DFT results

Q: What does revM06 give for Sr4Ti3O10 (space group I4/mmm, No. 139) (+1.6% isotropic strain within the (110) plane)?
A: The calculated E_gap is 5.3 eV.
When Sr4Ti3O10 (I4/mmm) is measured, the band gap is 3.39 eV (film, 49.3 nm, in the basal plane, ellipsometry and reflectivity).

Task: estimate the evGW0@PBEsol result for ScAuO2 (space group R-3m).
Answer: calculated E_gap 3.2 eV

Task: estimate the r2SCAN meta-GGA result for SrCd2H6 (space group P-31m, No. 162).
Answer: calculated E_gap 1.7 eV

Task: estimate the HISS result for RhPdZnAl (space group P4mm, No. 99) (external pressure of 3 GPa).
Answer: calculated E_gap 0.0 eV

Task: estimate the r2SCAN meta-GGA result for selenium trioxide (space group R-3c, No. 167).
Answer: calculated E_gap 1.2 eV

Q: What does MGGAC give for ZrTiSnS6 (space group P3m1, No. 156)?
A: The calculated E_gap is 1.0 eV.

Task: estimate the PBEsol0 result for MgHgS2 (space group R3m) (at 3 GPa).
Answer: calculated E_gap 2.4 eV

Task: estimate the r²SCAN+SOC result for Hf2TiRh3 (space group P4/mmm).
Answer: calculated E_gap 0.0 eV

Task: estimate the GW (G₀W₀@PBE) result for lithium antimonide (space group Fm-3m, No. 225) (+3% biaxial strain in (001), no Poisson relaxation).
Answer: calculated E_gap 1.3 eV
Measurements on unstrained Li3Sb (β, Fm-3m) find a band gap of 1.25 eV.

Task: estimate the PBEsol+DMFT result for LiNbSe3 (space group R3c, No. 161).
Answer: calculated E_gap 0.9 eV

Task: estimate the DFT (PBEsol) result for SnSi2 (space group I-4m2, No. 119) (-1% isotropic strain within the (001) plane).
Answer: calculated E_gap 0.2 eV

Q: What does GW (G₀W₀@r²SCAN) give for RbK2ReO4 (space group I-4) (at 5 GPa)?
A: The calculated E_gap is 5.0 eV.

Task: estimate the SCAN+rVV10 result for Rb2GeSeTe (space group P21/m).
Answer: calculated E_gap 0.8 eV

Task: estimate the GW (G₀W₀@PBE) result for KNa2Sb (space group Fm-3m, No. 225) (+1.6% isotropic strain within the (001) plane).
Answer: calculated E_gap 1.5 eV
In the lab, KNa2Sb (cubic, Fm-3m) shows a band gap of 1.0 eV (p-type photocathode).

Q: What does rev-vdW-DF2 give for RuPSe (space group P21/c, No. 14) (external pressure of 12 GPa)?
A: The calculated E_gap is 0.3 eV.

Task: estimate the WC result for Sc2MnAgC (space group P4/mmm, No. 123) ([001] axis strained uniaxially by +1.5%).
Answer: calculated E_gap 0.0 eV